TlF-I (space group P4/nmm) by HSE06 → calculated smallest valence-to-conduction band separation at the same k-point 3.72 eV
ScLuO3 (space group R-3) by HSE06 → calculated smallest valence-to-conduction band separation at the same k-point 6.38 eV
tetragonal YOCl (space group P4/nmm) by HSE06 → calculated smallest valence-to-conduction band separation at the same k-point 6.41 eV
β-TeO3 by r2SCANh → calculated smallest valence-to-conduction band separation at the same k-point 2.93 eV, mass density 6.41 g/cc, formation energy ΔE_cp relative to the most competing phases -55 meV atom⁻¹ [measured: density = 5.07 g/cm³]
vacancy-ordered double perovskite Rb2SnBr6 (space group Fm-3m) by HSEsol → calculated smallest valence-to-conduction band separation at the same k-point 2.37 eV, calculated E_g^SOC 2.26 eV, mass density 4.24 g/cc, formation energy ΔE_cp relative to the most competing phases -79 meV atom⁻¹
GaTlSb2O8 (space group Imm2) by r2SCAN+rVV10 → calculated smallest valence-to-conduction band separation at the same k-point 0.90 eV
RuOF3 (space group Cc) by HSE06 → calculated smallest valence-to-conduction band separation at the same k-point 2.48 eV, mass density 4.54 g/cc
ordered PbAu2Se0.5S1.5 (space group P21) by HSE06 → calculated smallest valence-to-conduction band separation at the same k-point 1.62 eV
In2CdPbTe4 (space group C2) by HSE06 → calculated smallest valence-to-conduction band separation at the same k-point 1.42 eV
TaI4 (space group Cmc21) by HSE06 → calculated smallest valence-to-conduction band separation at the same k-point 1.18 eV
KB2AsO6 (space group Cc) by HSE06 → calculated smallest valence-to-conduction band separation at the same k-point 4.89 eV, mass density 3.52 g/cc
NiSrF6 (space group R-3m) by r2SCAN+U → calculated smallest valence-to-conduction band separation at the same k-point 2.27 eV
BeLiKF4 (space group P63) by HSE06 → calculated smallest valence-to-conduction band separation at the same k-point 9.29 eV
NbS2I2 (space group P-1) by HSEsol → calculated smallest valence-to-conduction band separation at the same k-point 2.32 eV, calculated E_g^SOC 2.21 eV, mass density 4.60 g/cc, formation energy ΔE_cp relative to the most competing phases -84 meV atom⁻¹
La5S8I15 (space group P1) by r2SCAN → calculated smallest valence-to-conduction band separation at the same k-point 2.30 eV
SiH4O (space group Cc) by r2SCAN+D4 → calculated smallest valence-to-conduction band separation at the same k-point 5.87 eV
Sn2Th3Se8 (space group R-3m) by HSE06 → calculated smallest valence-to-conduction band separation at the same k-point 2.65 eV
Bi5As3Te3 (space group R3m) by r2SCAN+rVV10 → calculated smallest valence-to-conduction band separation at the same k-point 0.41 eV
AuCsSe3 (space group C2/c) by PBE → calculated smallest valence-to-conduction band separation at the same k-point 1.38 eV
ReBaO3 (space group P63/mmc) by r2SCAN → calculated smallest valence-to-conduction band separation at the same k-point 1.42 eV
Li2SiO3 (space group Cmc21) by PBE0 → calculated smallest valence-to-conduction band separation at the same k-point 8.24 eV, mass density 2.54 g/cc, formation energy ΔE_cp relative to the most competing phases -38 meV atom⁻¹ [measured: density = 2.52 g/cm³]
CdAs2P2 (space group P21/c) by HSE06 → calculated smallest valence-to-conduction band separation at the same k-point 1.01 eV
POCl3 (space group Pnma) by r2SCAN+D4 → calculated smallest valence-to-conduction band separation at the same k-point 5.10 eV
TiCoO3 (space group R-3) by r2SCAN+U → calculated smallest valence-to-conduction band separation at the same k-point 2.91 eV
Nb2Sr2Ba2O9 (space group P-3m1) by r2SCANh → calculated smallest valence-to-conduction band separation at the same k-point 4.35 eV, mass density 5.63 g/cc, formation energy ΔE_cp relative to the most competing phases 26 meV atom⁻¹
TlRbTe2 (space group I4/mcm) by HSE06 → calculated smallest valence-to-conduction band separation at the same k-point 1.25 eV
TaScSrBaO6 (space group I-4) by HSE06 → calculated smallest valence-to-conduction band separation at the same k-point 4.88 eV, mass density 6.72 g/cc, formation energy ΔE_cp relative to the most competing phases 12 meV atom⁻¹
Ni2Yb2O7 (space group Fd-3m) by r2SCAN+U → calculated smallest valence-to-conduction band separation at the same k-point 0.54 eV
NaOsO3 (space group R-3) by r2SCAN → calculated smallest valence-to-conduction band separation at the same k-point 1.18 eV [measured: NaOsO3 (Pnma): band gap = 0.1 eV (extrapolated to 0 K, by optical conductivity)]
Re2CoBa4O12 (space group R-3m) by r2SCAN+U → calculated smallest valence-to-conduction band separation at the same k-point 1.87 eV
BN (space group F-43m) by HSE06 → calculated smallest valence-to-conduction band separation at the same k-point 10.55 eV [measured: BN (hexagonal layered, P63/mmc): smallest direct gap = 6.36 eV (film, 300 K, photocurrent excitation spectroscopy)]
Cs2Te (space group Cmcm) by HSE06 → calculated smallest valence-to-conduction band separation at the same k-point 2.15 eV [measured: Cs2Te (Pnma): band gap = 3.3 eV]